* In2GaAlO6 [Cm], +0.5% biaxial strain in the (010) plane: PBEsol strain energy E$_{s}$ 0.413 meV atom⁻¹, mean in-plane normal stress in the tension-positive convention 1.446 GPa
* Fe$_{2}$AlS$_{2}$ (iron aluminum sulfide) [I4/mmm]: AM05 atomic volume 15.1 A^3/atom
* intermetallic Ti$_{2}$Cu$_{3}$ [Cmcm], shear strain of +3% between the [001] and [100] directions: PBEsol density of states N(E) averaged over approximately E$_{F}$ ± 0.2 eV 0.730 states/eV per atom, near-E$_{F}$ spin polarization -8.93 %, largest on-site spin moment 0.292 μ_B, strain energy E$_{s}$ 2.730 meV atom⁻¹, stress in shear 2.155 GPa
* intermetallic Co$_{5}$CuAl$_{4}$ [P4/mmm], under an applied pressure of 10 GPa: LDA density of states N(E) averaged over approximately E$_{F}$ ± 0.2 eV 0.710 states/eV per atom, largest on-site spin moment 0.021 μ_B
* intermetallic CsRbZn$_{2}$Bi$_{2}$ [P4mm]: PBEsol crystal density 6.331 g cm⁻³, nearest-neighbor distance averaged over all atoms 3.128 Å, unit cell dimension a 4.832 Å, c-axis lattice parameter 8.618 Å, mean distance between the zinc site and the 4 closest atoms 2.864 Å
* alpha-magnesium sesquicarbide, (001) biaxial strain, ε$_{∥}$ = +2%, ε$_{⊥}$ = 0: rSCAN calculated energy gap 1.85 eV
* ilmenite NiTiO3 [R-3]: MACE-MPA-0 (machine-learned potential) (remark: not the ground state) atomic volume 10.4 A^3/atom [expt.: volume 10.08 Å³/atom (diffraction)]
* Li4TiS4 [I-42m]: LDA ΔH$_{f}$ -1.41 eV/atom
* Y$_{2}$NbVO$_{8}$ (yttrium niobium vanadium oxide) [I$\bar{4}$m2], (110) plane strained biaxially by +1%: HSE06 atomic volume 14.0 A^3/atom
* intermetallic Ta$_{2}$W$_{5}$ [R$\bar{3}$m]: PET-MAD-S 1.6 (machine-learned potential) lowest zone-center optical phonon frequency (negative if imaginary) 115.5 cm⁻¹
* MoZrW2C4 [P2/m]: HSE06 density of states N(E) averaged over approximately E$_{F}$ ± 0.2 eV 0.356 states/eV per atom
* U2NBiSe2 [P-4m2]: SOGGA density of states N(E) averaged over approximately E$_{F}$ ± 0.2 eV 1.918 states/eV per atom, near-E$_{F}$ spin polarization 80.72 %, largest on-site spin moment 2.241 μ_B
* PbSi$_{4}$C$_{5}$ [Cm]: PBEsol electron effective mass m* 0.31 m₀
* NiIrGe2 [P21/c]: PBEsol atomic volume 14.3 A^3/atom
* intermetallic Ti$_{6}$IrGa$_{2}$ [P$\bar{6}$2m]: TASK density of states N(E) averaged over approximately E$_{F}$ ± 0.2 eV 0.951 states/eV per atom
* In$_{8}$P$_{7}$Sb [P$\bar{4}$m2]: optB88-vdW (remark: doubtful: it includes the strain energy of another functional's geometry) ΔH$_{f}$ -0.18 eV/atom